Calculations on Ni4Pt [No. 139] with DFT (PBEsol) (remark: without LO-TO splitting) yield a highest zone-center phonon of 280 cm⁻¹. Calculations on ZrHfSiGe [Pmmm] with MACE-MPA-0 (machine-learned potential) (remark: without LO-TO splitting) yield a highest zone-center phonon of 300 cm⁻¹. With vdW-DF2, we obtain for ZnTiF6 [Fm-3m] (remark: without LO-TO splitting) a highest zone-center phonon of 642 cm⁻¹. Calculations on Al9Cu4Ir2 [No. 164] with SevenNet-0 (machine-learned potential) (remark: without LO-TO splitting) yield a highest zone-center phonon of 333 cm⁻¹. Calculations on C14H8ClNO2 [No. 19] with r²SCAN+D3(BJ) (remark: without LO-TO splitting) yield a highest zone-center phonon of 3221 cm⁻¹. Calculations on TaNi7 [P-6m2] with EAM (force field) (remark: without LO-TO splitting) yield a highest zone-center phonon of 304 cm⁻¹. With DFT (PBEsol), we obtain for BaHSI [No. 186] (remark: without LO-TO splitting) a highest zone-center phonon of 2595 cm⁻¹. With SevenNet-0 (machine-learned potential), we obtain for TiCu2Tl2Se4 [No. 12] (remark: without LO-TO splitting) a highest zone-center phonon of 195 cm⁻¹. Calculations on HfTiRhCu3 [P4mm] with SevenNet-l3i5 (machine-learned potential) (remark: without LO-TO splitting) yield a highest zone-center phonon of 265 cm⁻¹. Calculations on Cu2LuMg [No. 38] with MACE-MPA-0 (machine-learned potential) (remark: without LO-TO splitting) yield a highest zone-center phonon of 198 cm⁻¹. Experimentally, ZrTe3 (monoclinic ZrTe3, P21/m) has a highest zone-centre phonon of 215 cm⁻¹ (300 K, confocal Raman). With MACE-MPA-0 (machine-learned potential), we obtain for ZrTe3 [No. 123] (remark: without LO-TO splitting) a highest zone-center phonon of 153 cm⁻¹. With DFT (PBEsol), we obtain for CuTa3Nb2Ru6 [P4mm] (remark: without LO-TO splitting) a highest zone-center phonon of 243 cm⁻¹. With MACE-MPA-0 (machine-learned potential), we obtain for Ni7Nb2 [No. 12] (remark: without LO-TO splitting) a highest zone-center phonon of 384 cm⁻¹. With MACE-MPA-0 (machine-learned potential), we obtain for AlNi6Ti5 [No. 71] (remark: without LO-TO splitting) a highest zone-center phonon of 267 cm⁻¹. Calculations on NbCrO3 [No. 167] with PET-OMat-S (machine-learned potential) (remark: without LO-TO splitting) yield a highest zone-center phonon of 637 cm⁻¹. With MACE-MPA-0 (machine-learned potential), we obtain for NbW3Si8 [No. 65] (remark: without LO-TO splitting) a highest zone-center phonon of 405 cm⁻¹.